DFT results

* Ni3Cd3AlAs (Pmm2), at 2.5 GPa: DFT-PBE V/N 15.8 Å^3/atom
* Fe1 Nb1 O6 Pb2 (P4/mmm): DFT-PBE (remark: not the ground state) V/N 13.0 Å^3/atom
* cadmium titanate (CdTiO3) (R32): SevenNet-l3i5 (machine-learned potential) V/N 12.3 Å^3/atom [experiment: CdTiO3 (Pna21): volume 11.03 Å³/atom (diffraction)]
* BaSrTi2O6 (P4/mmm): DFT-PBEsol V/N 12.1 Å^3/atom
* Al1 N3 P2 (C2/m), under biaxial strain of -1% in the (001) plane: rev-vdW-DF2 V/N 12.1 Å^3/atom
* Nb1 O6 Sn1 Sr2 (P4/mmm), at 6 GPa: DFT-PBE V/N 13.6 Å^3/atom
* Ir1 Ni6 Ru1 Si8 (Pm): MACE-MPA-0 (machine-learned potential) V/N 12.7 Å^3/atom
* Ba2 In1 Sb1 Se5 (Cmc21), +0.75% axial strain in the [001] direction: DFT-PBEsol V/N 29.3 Å^3/atom [experiment: unstrained Ba2 In1 Sb1 Se5 (Cmc21): volume 29.56 Å³/atom (153 K, diffraction)]
* CdI2-type magnesium iodide, under biaxial strain of +1% in the (0001) plane: PBE+D3(BJ) V/N 33.9 Å^3/atom [experiment: unstrained MgI2 (P-3m1): volume 34.18 Å³/atom (150 K, diffraction)]
* 3C-SiC (F-43m): SCAN V/N 10.3 Å^3/atom [experiment: volume 10.35 Å³/atom (diffraction)]
* ordered Ge1.5Si1.5N4 (P-6), under biaxial strain of +1% in the (0001) plane: optB88-vdW V/N 11.8 Å^3/atom
* ordered Zr0.5Ti0.5Ge (Pmmn): DFT-PBE V/N 17.9 Å^3/atom
* palladium diarsenide (PdAs2) (I4/mmm), under biaxial strain of -1.2% in the (001) plane: vdW-DF-cx V/N 17.6 Å^3/atom [experiment: unstrained PdAs2 (Pa-3): volume 17.81 Å³/atom (diffraction)]
* F1 V2 (Fmmm): DFT-PBEsol V/N 11.9 Å^3/atom
* Sc1 Si4 Sn3 (Pm-3m), under biaxial strain of -0.75% in the (001) plane: DFT-PBEsol V/N 21.6 Å^3/atom
* ordered InSe0.5S0.5 (P-6m2): DFT (LDA) V/N 26.4 Å^3/atom
* Sc2AlGaN4 (Cm): PET-OMat-S (machine-learned potential) V/N 10.4 Å^3/atom
* B6N5P (P-6m2), at 4 GPa: MACE-MPA-0+D3(BJ) (machine-learned potential) V/N 9.3 Å^3/atom
* strontium hydride fluoride (SrHF) (F-43m): DFT-PBEsol V/N 16.0 Å^3/atom
* CaCu5-type GdCu5, +2% axial strain in the [11-20] direction: SevenNet-0 (machine-learned potential) V/N 15.2 Å^3/atom [experiment: unstrained GdCu5 (P6/mmm): volume 14.93 Å³/atom (diffraction)]
* Hf1 Mo2 N4 W1 (P2/m), at 8 GPa: DFT-PBE V/N 10.3 Å^3/atom
* ordered Mg0.5Zn0.5O (P3m1), under biaxial strain of -1.5% in the (0001) plane: DFT-PBE V/N 12.1 Å^3/atom
* Ba2 Cu1 O3 (Immm): DFT-PBEsol V/N 16.7 Å^3/atom
* ordered CdSe0.25S0.25Te0.5 (P4/mmm): PET-OMat-S (machine-learned potential) V/N 25.8 Å^3/atom
* Nb1 Se5 Ta1 (I4mm): SevenNet-0 (machine-learned potential) V/N 40.7 Å^3/atom
* PtNiGeSi (Pmn21), +2% uniaxial strain along [010]: SevenNet-0 (machine-learned potential) V/N 14.5 Å^3/atom
* Hg1 Ni1 Sn4 (P4/mmm), at 6 GPa: DFT-PBE V/N 23.2 Å^3/atom
* Nb2 O8 V1 W1 (Cmm2): PET-OMat-S (machine-learned potential) (remark: not the ground state; doubtful: it relaxed to a cell whose proportions differ from the given one's by over 8%) V/N 12.2 Å^3/atom
* ordered Al0.5Ga0.5N (P4/mmm): SevenNet-l3i5 (machine-learned potential) V/N 9.1 Å^3/atom
* CoGaSn (I4mm): DFT-PBEsol V/N 16.8 Å^3/atom
* Br4 Fe1 K1 (P4/mmm): DFT (r2SCAN) V/N 35.3 Å^3/atom
* Hf1 Nb2 O9 Pb3 (Cmmm), under biaxial strain of -2.4% in the (001) plane: DFT-PBE V/N 13.5 Å^3/atom